First-principles data

Formula & Space group & Case & experimental value & Method & Remark & Result \\
\hline
L12 AlCu$_3$ & - & (111) surface plane, 4.3 Å thick & - & PET-OMat-S (machine-learned potential) & - & γ$_{surf}$ 1.30 J/m2 \\
NbSiP & P4/nmm, No. 129 & neutral Si vacancy defect, 24-atom simulation cell & - & LDA & - & electronic density of states near the Fermi level (within about 0.4 eV) 0.350 states/eV per atom \\
Ta$_2$Mo$_2$O$_{11}$ & R$\bar{3}$m, No. 166 & - & a = 5.627, c = 25.142 Å (single crystal, X-ray diffraction) & PBE+D3(BJ) & - & cell length a 5.672 Å; c 25.36 Å; density 5.145 g/cm3; average nearest-neighbor distance 1.812 Å; average bond length from Mo to its 4 closest atoms 1.772 Å \\
NbW$_4$ & I4/mmm, No. 139 & neutral Nb vacancy defect, 25-atom simulation cell & - & r2SCAN & - & average outward breathing displacement of the defect's nearest neighbours -0.029 Å; largest displacement of a host atom 0.030 Å \\
Bi$_3$SbSe$_3$Te$_3$ & - & I replacing Se (next to 3 Bi) in a sheet, substituted fraction x = 1/6 & - & r2SCAN & - & cell length a 4.392 Å; cell parameter along the b axis 7.406 Å; vertical distance between the top and bottom atoms 7.564 Å; average of the 3 shortest interatomic distances from the doping site 3.266 Å; relative change in area per atom 3.562 % \\
SnPtSe$_4$ & P$\bar{3}$m1, No. 164 & Cl replacing Se (next to 3 Pt), substituted fraction x = 1/16 & - & PBE+D3(BJ) & doubtful & electronic density of states near the Fermi level (within about 0.4 eV) 0.246 states/eV per atom \\
NiO & R$\bar{3}$m, No. 166 & Sb replacing Ni, substituted fraction x = 1/14 & - & PBE+U & doubtful: the moment doesn't fit the electron count, so bands are partly filled on this k-mesh & total magnetic moment per cell 1.23 μ_B; maximum site-projected spin moment 1.666 μ_B \\
As & Cmce & sheet, 3 layers & As (R-3m): work function 4.79 eV (photoelectric) & PBE+D3(BJ) & - & vacuum work function 4.16 eV \\
ZnWO$_4$ & C2/c, No. 15 & - & ZnWO4 (P2/c): volume 11.07 Å³/atom (293 K, diffraction) & r2SCAN+rVV10 & - & average volume per atom 11.8 Å³/atom \\
Ge & - & - & - & PBE0 & - & calculated bandgap 0.97 eV \\
NbCrGe & P$\bar{6}$2m, No. 189 & (10$\bar{1}$0) surface plane, 11.6 Å thick & - & PBEsol & doubtful & calculated bandgap 0.00 eV \\
CoPtGeSi & P2$_1$, No. 4 & (100) surface plane, 14.3 Å thick & - & PBEsol & - & γ$_{surf}$ 0.94 J/m2 \\